Calculated properties

DFT-r2SCAN predicts that Zr3CrAl2C2 (P-3m1, #164) (at the lattice parameters of Zr3NbAl2C2) has a calculated band gap of 0.00 eV.
DFT-r2SCAN gives RbInI4O12 (C2, #5) a calculated band gap of 3.58 eV.
r2SCAN0 gives CsO2Cl (Cmcm, #63) a calculated band gap of 5.31 eV.
DFT-HSE06 gives Ba2ZrS2Te2 (I4/mmm, #139) (+3% [001] uniaxial strain, lateral dimensions fixed) a calculated band gap of 0.67 eV.
DFT-HSE06 predicts that Sr4Cu4TeSSe4 (P-1, #2) has a calculated band gap of 2.03 eV.
HSE12s gives In5GaP2As4 (P4mm, #99) (at a pressure of 4.5 GPa) a calculated band gap of 0.00 eV.
DFT-PBEsol gives Pt2NiCu5 (C2/m, #12) a calculated band gap of 0.00 eV.
DFT (LDA) predicts that Ag2CdSnTe4 (I-42m, #121) (-1% uniaxial deformation along [001]) has a calculated band gap of 0.00 eV.
TASK gives C14H14N4O4 (P-1, #2) (at a pressure of 2 GPa) a calculated band gap of 1.91 eV.
TM gives Ca3MoO6 (C2/m, #12) a calculated band gap of 2.45 eV.
AM05 predicts that V2CoNiSi2 (P-4m2) has a calculated band gap of 0.00 eV.
MN12-SX gives C4H6Se4 (P2_1/c, #14) a calculated band gap of 0.00 eV.
DFT-PBEsol predicts that Ni5Cu2Al7 (Cmmm, #65) has a calculated band gap of 0.00 eV.
DFT-r2SCAN predicts that BaSrNi2Sn2 (Cm, #8) ((001) plane strained biaxially by +1.5%, remaining dimensions unchanged) has a calculated band gap of 0.00 eV.
HSE03 predicts that Ti6Y2N (P-3m1, #164) has a calculated band gap of 0.00 eV.
DFT-PBEsol predicts that Al3BiTe2 (I4/mmm, #139) (at the lattice parameters of In3BiTe2) has a calculated band gap of 0.00 eV.
DFT-HSE06 predicts that BaAg2GeS3Se (P2_1, #4) ((100) plane strained biaxially by -3%, remaining dimensions unchanged) has a calculated band gap of 1.57 eV.
HISS predicts that ZnSnSb2 (I-42d) (+3% uniaxial strain along [100]) has a calculated band gap of 0.75 eV. Measurements on unstrained ZnSnSb2 (chalcopyrite, I-42d) find a band gap of 0.4 eV (298 K).
PBEsol+DMFT gives Zr3PdNiCuAl3 (P-6, #174) (-0.75% biaxial strain parallel to (11-20)) a calculated band gap of 0.00 eV.
DFT-HSE06 predicts that Co4Al3Ni3 (P3m1, #156) has a calculated band gap of 0.00 eV.
DFT-HSE06 gives Mg2Pt4B (Cmmm, #65) (at a pressure of 3 GPa) a calculated band gap of 0.00 eV.
DFT (LDA) gives Mo2Ni2Ge3Si (Pm, #6) a calculated band gap of 0.00 eV.
DFT-HSE06 predicts that lanthanum scandium oxide (LaScO3) (P3m1, #156) has a calculated band gap of 5.13 eV. When LaScO3 (Pnma) is measured, the band gap is 6.0 eV (onset of optical conductivity).
DFT (LDA) gives CaTiH6 (R-3, #148) a calculated band gap of 0.00 eV.